PET-OMat-S (machine-learned potential) run on Y6ScInN8 (P2/m), -0.5% biaxial strain in the (001) plane finished: mean atomic volume = 14.0 Å³ per atom
rev-vdW-DF2 run on Mo2SeTe3 (P3m1, no. 156), +1% biaxial strain in the (0001) plane, other dimensions held finished: total energy per atom referenced to zero strain = 2.368 meV atom⁻¹, mean in-plane normal stress in the tension-positive convention = 1.589 GPa
PBE run on Cu2CoAl (P3m1, no. 156) (remark: doubtful) finished: largest local spin magnetic moment μ_spin = 1.066 Bohr magnetons
PBEsol run on In3AlO6 (Cm, no. 8) finished: calculated band-gap energy = 1.10 eV
HSE06 run on BaEu3O4 (Pm-3m, no. 221) finished: calculated band-gap energy = 0.64 eV
LDA run on SnPtSe4 (P-3m1), -1.5% biaxial strain in the (0001) plane, other dimensions held finished: mean density of states in a window of roughly ±0.2 eV centred on EF = 0.169 states/eV per atom
LDA run on SnReS3Se (P3m1), at 1 GPa finished: total DOS at the Fermi energy = 0.414 states/eV per atom, spin polarization near the Fermi level = 81.29 %, largest local spin magnetic moment μ_spin = 0.829 Bohr magnetons
r2SCAN run on ZrWMo4N6 (P3m1), +3% uniaxial strain along [1-100], other dimensions held finished: mean nearest-neighbour distance = 2.192 Å, shortest N–X distance (X in the first shell) = 2.171 Å, longest center-to-vertex distance in the N coordination polyhedron = 2.326 Å
PBEsol run on α-trigermanium tetranitride finished: εs = 10.0 [experimental value: Ge3N4 (phase not stated): static permittivity = 6.5 (film)]
PBEsol run on CoV2O6 (C2/m) finished: a = 9.827 Å, b lattice parameter = 3.254 Å, cell parameter along the c axis = 6.971 Å, mass per unit volume = 3.825 g cm⁻³, mean nearest-neighbour distance = 1.726 Å, lattice angle β of the conventional cell = 90.12 deg [experimental value: a = 9.254, b = 3.505, c = 6.621 Å (295 K, powder XRD, on the paper's own axes)]
MACE-MPA-0+D3(BJ) (machine-learned potential) run on Cs2SrV4O12 (P4/mmm, no. 123), +3% uniaxial strain along [001], other dimensions held finished: total energy per atom referenced to zero strain = 3.929 meV atom⁻¹, tension-positive uniaxial stress = 2.115 GPa
PBE run on manganese(II) metasilicate (R3c, no. 161), at 2.5 GPa finished: net magnetization = 1.00 μ_B/atom
HSE06@PBE run on In2SeS, two-dimensional crystal, +1.2% biaxial strain in its plane (remark: doubtful) finished: electron affinity χ = 4.51 eV
optB88-vdW run on NbMo3C2N2 (Pm, no. 6) (remark: doubtful: it includes the strain energy of another functional's geometry) finished: ΔEf = -0.47 eV per atom
MACE-MPA-0 (machine-learned potential) run on MnZn2S3 (I-4m2, no. 119) finished: Hill shear modulus = 22.08 GPa, isotropic Young's modulus in the Voigt–Reuss–Hill (VRH) scheme = 59.52 GPa, highest Γ-point phonon frequency of the simulation cell = 308.8 1/cm, polycrystalline Poisson's ratio ν (Hill average) = 0.348, longitudinal wave velocity of the polycrystalline aggregate = 5.014 km s⁻¹, isotropic aggregate VS = 2.423 km s⁻¹
MACE-MPA-0+D3(BJ) (machine-learned potential) run on PbGe2SiO8 (P3m1, no. 156) (remark: without LO-TO splitting) finished: highest Γ-point phonon frequency = 1089 1/cm
HSE06 run on VHf2Se6 (P-3m1, no. 164) finished: largest local spin magnetic moment μ_spin = 1.432 Bohr magnetons
revPBE run on titanium(III) nitride, -3% biaxial strain in the (001) plane (remark: without LO-TO splitting) finished: highest Γ-point phonon frequency = 585 1/cm
PBE+U run on Rb2V5O13 (I4mm, no. 107) finished: largest local spin magnetic moment μ_spin = 0.980 Bohr magnetons
PET-OMAD-S+D3(BJ) (machine-learned potential) run on KAuZrS3 (Cmcm, no. 63) finished: mean atomic volume = 20.6 Å³ per atom
PET-OMat-S (machine-learned potential) run on TlMnLaMoO6 (F-43m, no. 216) finished: lowest optical-branch frequency at the BZ center (negative for an imaginary mode) = -202.3 1/cm
r2SCAN run on ThGa2 (P6/mmm, no. 191), +1.5% biaxial strain in the (0001) plane, other dimensions held finished: lowest optical-branch frequency at the BZ center (negative for an imaginary mode) = 17.27 1/cm
PBEsol run on dipalladium silicide (P-62m, no. 189), -2% biaxial strain in the (0001) plane finished: mean density of states in a window of roughly ±0.2 eV centred on EF = 0.211 states/eV per atom
PBEsol run on GeC (P3m1), -3% biaxial strain in the (0001) plane finished: mean atomic volume = 11.3 Å³ per atom